HSEsol gives SbNbO4 in Cmc21 (+1.6% biaxial strain in the (001) plane) a calculated band gap of 3.2 eV. In the lab, unstrained SbNbO4 (Pna21) shows a band gap of 3.1 eV (powder, diffuse reflectance).

mTASK predicts that tristrontium aluminate in I4/mmm, tetragonal (+1.6% biaxial strain in the (001) plane) has a calculated band gap of 4.4 eV. In experiments on unstrained Sr3Al2O6 (Pa-3), the band gap is 6.3 eV.

hybrid DFT (HSE06) predicts that the lithium iridium sulfide LiIrS$_2$ in P6$_3$/mmc, hexagonal has a calculated band gap of 2.0 eV.

DFT-PBEsol gives the scandium hafnium nitride Sc$_3$HfN$_4$ in Cmmm, orthorhombic a calculated band gap of 0.0 eV.

TM gives aluminum(III) oxide in C2/m, monoclinic a calculated band gap of 4.8 eV. In experiments on Al2O3 (α (sapphire), R-3c), the band gap is 8.8 eV.

DFT (r2SCAN) gives cadmium silicon diphosphide in I$\bar{4}$2d, tetragonal a calculated band gap of 1.6 eV. Experimentally, it has a band gap of 2.15 eV (chalcopyrite).

HISS predicts that the indium gallium arsenide In$_3$Ga$_4$As$_7$ in R3m, rhombohedral has a calculated band gap of 0.8 eV.

HISS predicts that LaIrC2 in Cmcm has a calculated band gap of 0.0 eV.

HSEsol gives chalcopyrite lithium aluminum ditelluride a calculated band gap of 3.0 eV.

hybrid DFT (HSE06) predicts that NaCd2GaSe4 in I-42m has a calculated band gap of 2.0 eV.

DFT-PBEsol gives the yttrium titanium nitride YTiN$_2$ in C2/m, monoclinic a calculated band gap of 0.0 eV.

HSEsol predicts that the Ba-Mg-Zn compound Ba$_2$Mg$_3$Zn in R$\bar{3}$m, rhombohedral has a calculated band gap of 0.0 eV.

SCAN predicts that InGaZnO4 in R3m has a calculated band gap of 1.6 eV. In experiments on InGaZnO4 (R-3m), the band gap is 3.27 eV (powder, optical gap).

mBEEF gives the La-Cu-Ga-Al compound LaCuGaAl$_2$ in Imm2, orthorhombic (on the lattice of LaPdGaAl2) a calculated band gap of 0.0 eV.

hybrid DFT (HSE06) predicts that GeO$_4$Ti in I4$_1$/a, tetragonal (on the lattice of HfGeO4) has a calculated band gap of 3.7 eV.

DFT-PBEsol gives Br$_3$Cu$_2$IK$_6$ in C2, monoclinic (on the lattice of K6Au2IBr3) a calculated band gap of 2.3 eV.

HISS predicts that the scandium gallium aluminum nitride Sc$_2$GaAl$_2$N$_5$ in I$\bar{4}$m2, tetragonal has a calculated band gap of 4.3 eV.

PBE0-1/3 gives the potassium aluminum sulfide KAlS$_3$ in Cmc2$_1$, orthorhombic (on the lattice of KTlS3) a calculated band gap of 2.5 eV.

hybrid DFT (HSE06) gives Rb2CsKAg4S4 in C2/m (+2% biaxial strain in the (100) plane, other dimensions held) a calculated band gap of 1.3 eV.

DFT (r2SCAN) predicts that AlAsGa$_3$N$_3$ in Pm, monoclinic (on the lattice of In3AlN3As) has a calculated band gap of 0.0 eV.

hybrid DFT (HSE06) predicts that Sb$_2$Sc$_3$Se in Immm, orthorhombic (-1.2% uniaxial strain along [100]) has a calculated band gap of 0.0 eV.

vdW-DF-cx gives ZrRh2Ag in P4/mmm a calculated band gap of 0.0 eV.

MGGAC gives AlGaO$_2$S$_2$Zn in C2, monoclinic (+2% biaxial strain in the (001) plane, other dimensions held) a calculated band gap of 2.2 eV.

HISS gives Hf2CAs in P63/mmc a calculated band gap of 0.0 eV.

BLYP predicts that the Pd-Ag compound Pd$_4$Ag in C2/m, monoclinic has a calculated band gap of 0.0 eV.

DFT (r2SCAN) predicts that As$_4$CdGe$_2$Mg in I$\bar{4}$, tetragonal has a calculated band gap of 0.7 eV.

MS1 predicts that the hafnium titanium antimonide Hf$_2$TiSb in P4/mmm, tetragonal has a calculated band gap of 0.0 eV.

hybrid DFT (HSE06) gives the nickel indium germanide Ni$_3$In$_2$Ge in P6/mmm, hexagonal (-2.4% biaxial strain in the (11-20) plane, other dimensions held) a calculated band gap of 0.0 eV.

hybrid DFT (HSE06) predicts that Mg$_2$S$_2$Se$_3$Zn$_3$ in Cm, monoclinic has a calculated band gap of 3.1 eV.

mBEEF predicts that Ag$_3$Al$_4$In$_2$Li$_3$Se$_{12}$ in I$\bar{4}$, tetragonal has a calculated band gap of 2.2 eV.

DFT-PBEsol gives Al$_2$As$_3$BiGa$_2$ in Cmm2, orthorhombic (remark: doubtful: the gap is so narrow that the bands may be crossed or inverted) a calculated band gap of 0.0 eV.

r2SCAN0 gives the sodium platinum telluride NaPt$_2$Te$_3$ in R$\bar{3}$m, rhombohedral a calculated band gap of 1.5 eV.